With MACE-MPA-0 (machine-learned potential), we obtain for AgPSe (Pnma) (-1.6% biaxial strain in the (001) plane) an energy relative to the unstrained cell of 1.762 meV/atom and a mean in-plane stress, positive in tension of -0.776 GPa.

With SCAN, we obtain for BiSbW (I4/mmm, no. 139) ([001] axis strained uniaxially by -0.8%) a calculated band gap of 0.00 eV.

Calculations on tin platinum selenide (SnPt₂Se₆) (C2/m, no. 12) ([010] axis strained uniaxially by +1%) with rev-vdW-DF2 (remark: doubtful: the gap is so narrow that the bands may be inverted) yield a mean electron effective mass of 0.38 m_e.

Calculations on niobium(IV) selenide (Pa3̄, no. 205) with HSE06+D3(BJ) yield a volume of 20.5 Å³/atom. Experimentally, NbSe2 (P-6m2) has a volume of 22.24 Å³/atom (diffraction).